Simulation summary

rev-vdW-DF2 predicts that rhombohedral ordered Bi₂Te₂.₅S₀.₅ (R-3m, no. 166) has a volume of 33.3 Å³/atom.
HSE06 gives monoclinic CaMg₃Si₄O₁₂ (C2, no. 5) a volume of 10.9 Å³/atom.
r2SCAN0 gives monoclinic Ba₂Si₃O₈ (P2₁/c, no. 14) a volume of 15.6 Å³/atom. When it is measured, the volume is 15.64 Å³/atom (diffraction).
HSEsol gives monoclinic MgP₄ (P2₁/c, no. 14) a volume of 19.2 Å³/atom. In experiments on it, the volume is 19.46 Å³/atom (diffraction).
r2SCAN predicts that monoclinic Co₃Al₂B₂ (P2/m, no. 10) has a volume of 9.7 Å³/atom.
r2SCAN+rVV10 gives orthorhombic PN₂H (P2₁2₁2₁, no. 19) a volume of 9.4 Å³/atom.
vdW-DF-cx predicts that rhombohedral ordered Bi₂Te₁.₅S₁.₅ (R3m, no. 160) has a volume of 29.5 Å³/atom.
r2SCAN predicts that trigonal La₂GdO₃ (P-3m1, no. 164) has a volume of 16.2 Å³/atom.